DFT results

Crystal  Space group  Case  lab value  Theory  Remark  Result
ordered PbS0.5Te0.5  Cm, No. 8  -  -  HSE06  -  density 7.786 g/cm³; mean nearest-neighbour (NN) spacing 2.979 Å; lattice parameter a 15.38 Å; lattice parameter b 8.815 Å; c lattice constant 7.647 Å; β (conventional cell) 109.1 degrees
TiNbMo5  Fmm2  -  -  LDA  -  electronic density of states near the Fermi level (within about 0.2 eV) 0.806 states/eV per atom
Hf2Co2Zn  Immm  -  -  SOGGA  -  atomic volume 15 Å³/atom
Bi2S2ICl  P3m1, No. 156  -  -  LDA  -  electron effective mass 0.48 m0
TiSiO4  I41/a  +4.5% uniaxial strain along [110]  -  r2SCAN  doubtful  electron effective mass 3.81 m0
Cu2SiSe4  I-42m  -  -  SevenNet-0 (machine-learned potential)  -  Hill-averaged shear modulus G_H 10.66 GPa; E_Hill 29.11 GPa; elastic constant C11 40.47 GPa; elastic constant C12 31.35 GPa; elastic constant C13 33.11 GPa; elastic constant C33 53.44 GPa
Ag2Al2STe3  P1, No. 1  P1 ordering, 42% unlike pairs  -  TASK  -  orientationally averaged effective hole mass (harmonic average) 0.503 m0
Cd2Be3S3Se2  Imm2, No. 44  -  -  SCAN  -  theoretical energy gap 2.2 eV
CoPtNiGa  P4/nmm  -  -  PBEsol  -  net magnetic moment μ 0.4 Bohr magnetons per atom
Mg2PbHg4Se7  R3m, No. 160  at 2 GPa  -  r2SCAN  -  theoretical lowest direct band-gap energy E_dir 0.258 eV
Ti2VMoS8  Pmm2, No. 25  -  -  SCAN  -  electronic density of states near the Fermi level (within about 0.4 eV) 0.421 states/eV per atom
36H-SiC  -  -0.75% (0001) biaxial strain  unstrained SiC (P3m1): a = 3.078, c = 90.65 Å (diffraction); unstrained SiC (hexagonal or cubic): density = 3.217 g/cm³  HSE06  -  lattice parameter a 3.051 Å; c lattice constant 90.61 Å; density 3.282 g/cm³; mean nearest-neighbour (NN) spacing 1.871 Å; shortest bond length from Si to its first coordination sphere 1.870 Å; longest Si–X distance (X = first-shell neighbor) 1.888 Å
Cr3Se4  P-1  -  -  PBEsol  -  atomic volume 18 Å³/atom
Zr2NbB4  Immm, No. 71  -  -  LDA  doubtful: it includes the strain energy of another functional's geometry  E_f -0.9 eV per atom
C10H12Br2CuN4O2  P-1, No. 2  -  -  rVV10  -  net magnetic moment μ 0.0 Bohr magnetons per atom
MgV2O6  P-31m  -  -  HSE06  -  theoretical energy gap 3.0 eV